{"formula": "Sr2PdCu", "sg": "R3m", "case": "-2% biaxial strain in the (11-20) plane", "xc": "r2SCAN", "unit-cell parameter a [angstrom]": 4.321, "lattice constant c [angstrom]": 22.95, "mass density [g/cm^3]": 4.559, "mean nearest-neighbour (NN) spacing [angstrom]": 2.820, "smallest first-neighbour distance of palladium [angstrom]": 2.502, "maximum first-shell Pd–neighbour separation r_max [angstrom]": 2.523}
{"formula": "hexagonal platinic oxide (PtO2)", "sg": "P63mc", "case": "(0001) plane strained biaxially by +2%, remaining dimensions unchanged", "xc": "rev-vdW-DF2", "calculated band gap [eV]": 1.04, "experimental value": "PtO2 (P-3m1): band gap 1.3 eV (film, optical)"}
{"formula": "orthorhombic Ca2RuIrGaSi", "sg": "Pmm2", "case": "sheared by +2.25% between the [010] and [100] axes", "xc": "LAK", "density of states within about 0.2 eV of the Fermi energy [states/eV per atom]": 0.260}
{"formula": "In2Ga2Se3Te", "sg": "Cm", "xc": "LDA", "atomic volume [Å3/atom]": 27.3}
{"formula": "hexagonal Zr4ZnSnC2", "sg": "P-6m2", "xc": "r²SCAN+D3(BJ)+SOC", "atomic volume [Å3/atom]": 17.3}
{"formula": "rhombohedral MgCdPt2O6", "sg": "R3", "case": "lattice fixed to that of MgZnPt2O6", "xc": "r2SCAN", "remark": "without LO-TO splitting", "highest optical phonon frequency at Γ [1/cm]": 705}
{"formula": "K2HSBr", "sg": "P21/m", "xc": "vdW-DF3-opt1", "calculated minimum direct band gap [eV]": 3.448}
{"formula": "orthorhombic Li2Ag2TiSe4", "sg": "C222", "xc": "MACE-MPA-0 (machine-learned potential)", "frequency of the lowest Γ-point optical mode (negative values denote imaginary frequencies) [1/cm]": -150.2}
{"formula": "cubic Na2CdZnF6", "sg": "Fm-3m", "xc": "DD-RSH-CAM", "calculated band gap [eV]": 9.47}
{"formula": "Li3SbS4", "sg": "P-43m", "case": "-0.5% biaxial strain in the (001) plane", "xc": "SCAN+rVV10", "atomic volume [Å3/atom]": 21.1}
{"formula": "orthorhombic MgZn3O4", "sg": "Pmm2", "xc": "r2SCAN", "calculated band gap [eV]": 1.71, "experimental value": "Mg0.25Zn0.75O (alloy, wurtzite, P63mc): band gap 3.8 eV (film, 300 K, optical absorption)"}
{"formula": "monoclinic W2MoS3Se3", "sg": "Cm", "xc": "rVV10", "hole effective mass (harmonic mean over directions) [m_0]": 0.798}